First-principles data

At the GGA-PBEsol level, NaFeAs (P4/nmm) ((001) biaxial strain, ε = -2.4%) shows a V/N of 16.7 Å3/atom.

At the AM05 level, Hg2O (Pn-3m) shows a V/N of 22.4 Å3/atom.

At the MS2 level, ordered ZnS0.5Se0.5 (P-4m2) shows a V/N of 20.9 Å3/atom.

At the GGA-PBE level, ordered AlP0.5As0.5 (P3m1) ((0001) biaxial strain, ε = +3%) shows a V/N of 23.2 Å3/atom.

At the GGA-PBE level, Ni (Fm-3m) (+1.5% biaxial strain in the (001) plane) shows a V/N of 11.0 Å3/atom. When unstrained Ni (Fm-3m) is measured, the volume is 10.94 Å³/atom (293 K, diffraction).

According to WC, HfIn3N4 (Pm-3m) has a V/N of 13.0 Å3/atom.

According to SevenNet-l3i5 (machine-learned potential), WMoN (R3m) (at 4.5 GPa) has a V/N of 12.0 Å3/atom.

At the rev-vdW-DF2 level, Cu2SBr2 (Pmmm) shows a V/N of 25.1 Å3/atom.

According to r²SCAN, Ag3Zn3Ga2 (Pmm2) has a V/N of 16.0 Å3/atom.

According to MACE-MPA-0 (machine-learned potential), ZnTiTeO6 (Cm) has a V/N of 12.3 Å3/atom.

At the WC level, Sr2ZrTiO6 (Fm-3m) shows a V/N of 12.9 Å3/atom.

At the PBE+U level, In2Mn4O9 (C2/m) shows a V/N of 12.6 Å3/atom.

According to GGA-PBEsol, Pd4Au3Ag2Sn3 (P-3m1) ((11-20) biaxial strain, ε = +2.4%) has a V/N of 17.5 Å3/atom.

At the r²SCAN level, LiPt (P213) shows a V/N of 13.2 Å3/atom. As measured, LiPt (P-6m2) has a volume of 13.62 Å³/atom (diffraction).

According to PBE+D3(BJ), ScTaBi2Cl2 (P2/m) has a V/N of 24.1 Å3/atom.

At the MACE-MPA-0+D3(BJ) (machine-learned potential) level, HfZrS4 (P-3m1) (-1.6% biaxial strain in the (0001) plane) shows a V/N of 21.3 Å3/atom.